Within DFT-PBEsol, the CaC2-type LuC2(100) surface (8.8 Å film) is found to have a surface energy of 1.47 J/m2.

Ag3InBi2O6 (C2/m) was studied in DFT-PBE, where its mean distance from In to its 6 nearest neighbours equals 2.223 Å and its mean distance from Bi to its 6 nearest neighbours equals 2.406 Å.

Within r2SCAN+D4, an ultrathin sheet of In3GaTe2Se2 (Cm) (1 layer) is found to have a theoretical smallest direct gap of 1.622 eV.

Sn2TeSe3 (C2/m) was studied in PBE+D3(BJ), where its volume equals 26.9 Å³/atom.

WMoAl10 (P312) was studied in DFT (r2SCAN), where its density of states within about 0.4 eV of the Fermi level equals 0.174 states/eV per atom.

Within PET-OMAD-S (machine-learned potential), the MgCdS2(11-20) surface (P3m1) (8.1 Å film) is found to have a surface energy of 0.47 J/m2.

the Fe2O3(0001) surface (R-3c) (8.9 Å film) was studied in DFT-PBE, where its surface energy equals 1.05 J/m2. When Fe2O3 (haematite, R-3c) is measured, the mean surface energy is 1.357 J/m² (surface free energy in vacuo).

BaZrO3 (I4/mcm) was studied in MACE-MPA-0+D3(BJ) (machine-learned potential), where its volume equals 15.2 Å³/atom. Experimentally, BaZrO3 (Pm-3m) has a volume of 14.73 Å³/atom (diffraction).

Within DFT-PBEsol, Cs3RbF4 (Pm-3m) is found to have a bulk modulus of 26 GPa.

Within DFT-PBE, Ba3Pd6P3SbAs2 (Cm) is found to have a density of states within about 0.4 eV of the Fermi level of 0.400 states/eV per atom.

The (001) surface of Cr2VAs2I2 (C2/m) (18.4 Å film) was studied in DFT-PBEsol, where its net magnetic moment equals 1.26 μB/atom.

the wurtzite InP(11-20) surface (P6_3mc) (8.4 Å film) was studied in HSE06@PBE, where its electron affinity equals 3.65 eV. In the lab, InP (F-43m) shows an electron affinity of 4.4 eV (300 K).